Simulation summary

We ran HSE03 on LaBiFeAlO6 (space group R3) (remark: not the ground state) and found that its magnetic moment is 0.50 μB/atom. We ran BEEF-vdW on MgSc2CSn (space group P4/mmm) and found that its density of states within about 0.4 eV of the Fermi level is 0.208 states/eV per atom. When Pb5SSe3Te (space group I4mm) (-2.25% uniaxial strain along [001], other dimensions held) is calculated with PET-OMat-S (machine-learned potential) (remark: without LO-TO splitting), the highest zone-center phonon is 190 cm-1. We ran HSE on Zr5Mo (space group C2/m) and found that its volume is 21.9 Å³/atom. When CaSb2HfO6 (space group R3) (using the CaSb2TiO6 cell parameters) is calculated with r²SCAN (remark: without LO-TO splitting), the highest zone-center phonon is 745 cm-1. We ran r²SCAN on Nb5Fe (space group Cmmm) (using the V5Fe cell parameters) (remark: without LO-TO splitting) and found that its highest zone-center phonon is 388 cm-1. When Ru5NiAl6 (space group P4/mmm) is calculated with GGA-PBEsol, the elastic constant C33 is 338.1 GPa, the elastic constant C44 is 125.6 GPa, the Poisson's ratio (Hill average) is 0.275, the longitudinal speed of sound in a polycrystal is 6.801 km/s, the transverse speed of sound in a polycrystal is 3.790 km/s and the elastic Debye temperature is 534.8 K. We ran r2SCAN+rVV10 on V10CrMo (space group C2/m) and found that its volume is 13.2 Å³/atom. We ran PET-MAD-S 1.6 (machine-learned potential) on Mg2ZnAs2 (space group P3m1) ((0001)-plane biaxial strain: -0.75%) and found that its mean lattice thermal conductivity at 300 K is 1.868 W/(m K), its lattice thermal conductivity across the c axis at 300 K is 2.229 W/(m K), its lattice thermal conductivity along the c axis at 300 K is 1.146 W/(m K) and its mean lattice thermal conductivity at 300 K with a single isotope of each element is 1.885 W/(m K). We ran AM05 on LaCu2Ga3 (space group P6/mmm) (+1.6% biaxial strain in the (10-10) plane, other dimensions held) and found that its density of states within about 0.2 eV of the Fermi level is 0.299 states/eV per atom, its energy relative to the unstrained cell is 6.271 meV/atom and its mean in-plane stress, positive in tension is 3.571 GPa. When Al2B4As5P (space group Cm) is calculated with r2SCAN+rVV10, the volume is 16.1 Å³/atom. We ran N12-SX on KBaSb (space group F-43m) and found that its theoretical band gap is 1.85 eV. We ran GGA-PBEsol on VGe2 (space group P6_222) (using the TiGe2 cell parameters) and found that its lowest optical phonon at the zone centre (negative if imaginary) is 102.0 cm⁻¹. When Sr2LaAgF8 (space group I4/mmm) is calculated with r²SCAN, the volume is 16.1 Å³/atom. We ran r²SCAN on C40 CrSi2 (space group P6222) and found that its lattice constant a is 4.366 Å, its lattice constant c is 6.316 Å, its density is 5.167 g/cm³, its mean distance to the nearest neighbour is 2.453 Å, its shortest distance from Cr to its first shell of neighbours is 2.455 Å and its longest distance from Cr to its first shell of neighbours is 2.525 Å. In the lab, it shows a = 4.424, c = 6.347 Å (single crystal, XRD) and a density of 4910 kg/m³, or 4.91 g/cm³ (C40). We ran AM05 on K2SnF6 (space group P-31m) and found that its theoretical smallest direct gap is 5.705 eV. When In2AlGaSe4 (space group I-42m) is calculated with HSE, the theoretical band gap is 0.00 eV. We ran r²SCAN on SrLi2PtPb (space group I4mm) and found that its lowest optical phonon at the zone centre (negative if imaginary) is 63.20 cm⁻¹. We ran MS0 on Pb2CdSn3Te6 (space group C2/m) and found that its formation energy is -0.28 eV/atom. We ran GGA-PBEsol on Zn3SeTe2 (space group P6_3mc) and found that its bulk modulus is 54 GPa. We ran PBEsol+DMFT on Ti2CuAl3 (space group R-3m) and found that its largest lasting moment of a d shell in the paramagnet is 0.381 μB, its largest instantaneous moment of a d shell is 1.685 μB and its mass enhancement of the quasiparticles is 1.294. When Zr2InN (space group P6_3/mmc) ((0001)-plane biaxial strain: -0.75%) is calculated with r²SCAN (remark: without LO-TO splitting), the highest zone-center phonon is 515 cm-1. We ran r²SCAN on half-Heusler HfCoBi (space group F-43m) and found that its lattice constant a is 6.143 Å, its density is 12.79 g/cm³ and its mean distance to the nearest neighbour is 2.660 Å. When ScTe (space group P63/mmc) is calculated with GGA-PBEsol, the volume is 24.3 Å³/atom. In the lab, ScTe (P63/mmc) shows a volume of 24.71 Å³/atom (293 K, diffraction).